DFT results

Gd3Co (space group Pnma) by DFT-r2SCAN -> mean atomic volume 27 A^3/atom [observed: volume 26.57 Å³/atom (diffraction)]